Computed values

Formula & Symmetry & Method & Electronic permittivity & experiment \\
\hline
Mn1 Nb2 O6 & Pbcn & B3LYP & 4.81 & - \\
rutile MnF2 & P42/mnm & BLYP & 2.85 & electronic permittivity 2.25 (rutile, single crystal, along c, infrared reflectivity) \\